Simulation summary

Ca7Al3N2 in Cmmm by DFT (r2SCAN) -> volume 23.8 Å³ per atom
monoclinic TlUCl6 (thallium uranium chloride) in C2/m by r²SCAN+rVV10 -> volume 29.7 Å³ per atom
monoclinic LiAg2NpSe4 (lithium silver neptunium selenide) in P2/m by DFT (r2SCAN) -> volume 22.5 Å³ per atom
orthorhombic Fe10OF19 in Amm2 by r²SCAN+U -> volume 12.1 Å³ per atom
BaHgSnS4 in Pnn2 by r²SCAN+rVV10 -> volume 27.8 Å³ per atom [experiment: volume = 27.66 Å³/atom (diffraction)]
orthorhombic Zr6AgBi intermetallic in Fmmm by DFT (r2SCAN) -> volume 22.5 Å³ per atom
orthorhombic BiAg2GeS4 in Pmn2_1 by r²SCAN+rVV10 -> volume 23.2 Å³ per atom
monoclinic SAt2O6 in C2/c by r²SCAN+rVV10 -> volume 16.7 Å³ per atom
tetragonal NbFe2Ni intermetallic in P4/mmm by DFT (r2SCAN) -> volume 12.6 Å³ per atom
AgUO2(AsO4) in P-1 by DFT (r2SCAN) -> volume 16.3 Å³ per atom
hexagonal BaCu2Ga3 intermetallic in P6/mmm by DFT (r2SCAN) -> volume 18.8 Å³ per atom
monoclinic C4H14Cl2N2O6Zn in C2/c by r²SCAN+rVV10 -> volume 9.3 Å³ per atom [experiment: volume = 9.82 Å³/atom (293 K, diffraction)]
Ba2Ir4In13 in Cmc21 by DFT (r2SCAN) -> volume 23.8 Å³ per atom [experiment: volume = 23.47 Å³/atom (293 K, diffraction)]
tetragonal Na2PtH2 (sodium platinum hydride) in I4/mmm by DFT (r2SCAN) -> volume 14.2 Å³ per atom
triclinic C10H14CuN2O6Se in P-1 by r²SCAN+rVV10 -> volume 9.3 Å³ per atom
monoclinic Ca3Rh2Bi4 intermetallic in C2/m by r²SCAN+rVV10 -> volume 26.4 Å³ per atom